BaS3 (Aea2) by DSH+SOC → calculated energy band gap 2.93 eV [observed: BaS3 (P-421m): band gap = 2.51 eV (nanostructure, diffuse reflectance)]
ZrSi2 (Cmmm, no. 65) by DFT-HSE06 → calculated energy band gap 0.00 eV [observed: ZrSi2 (phase not stated): band gap = 0 eV (metallic, no gap)]
PtAg5 (P4/mmm, no. 123) by TM → calculated energy band gap 0.00 eV
BaCa2P2 (P-3m1, no. 164), uniaxial [11-20] strain of +3% by r2SCANh → calculated energy band gap 2.24 eV